CuLiS (P42/mmc)
functional: PET-OMat-S (machine-learned potential)
volume: 14.4 Å³ per atom

CdZnHg4Te6 (C2)
functional: PET-OMAD-S (machine-learned potential)
volume: 29.3 Å³ per atom

InLa6Mg (P1)
functional: PET-OMat-S (machine-learned potential)
volume: 33.9 Å³ per atom

Y2LaH6F3 (R-3m)
functional: PBEsol
volume: 14.8 Å³ per atom

B33 ZrNi (Cmcm)
functional: SevenNet-0 (machine-learned potential)
volume: 16.8 Å³ per atom
expt.: volume 16.65 Å³/atom (diffraction)

Ti2ZrHfO8 (Pmmm)
functional: PBE
volume: 11.9 Å³ per atom

Ge3Si3N8 (Pm)
functional: r2SCAN
volume: 11.3 Å³ per atom

LN-type SnZnO3
functional: LDA
volume: 10.8 Å³ per atom

Al3In2As5 (C2)
functional: PBEsol
remark: doubtful
volume: 24.8 Å³ per atom

Nb4AsP3 (C2)
functional: PBEsol
volume: 15.9 Å³ per atom

WSSe (P-3m1)
functional: PBE+D3(BJ)
volume: 18.6 Å³ per atom

Ni2CoFe2 (Imm2)
functional: PBE
volume: 11.2 Å³ per atom

InSb (Imm2)
functional: PBEsol
volume: 26.7 Å³ per atom
expt.: InSb (F-43m): volume 33.85 Å³/atom (diffraction)

GaAlSr6N6 (P-6)
functional: PW91
volume: 19.6 Å³ per atom

SnZnCdGeO6 (R3)
functional: PBE
volume: 12.1 Å³ per atom

ZrSn2S6 (C2/m)
functional: r2SCAN+D3(BJ)
volume: 23.0 Å³ per atom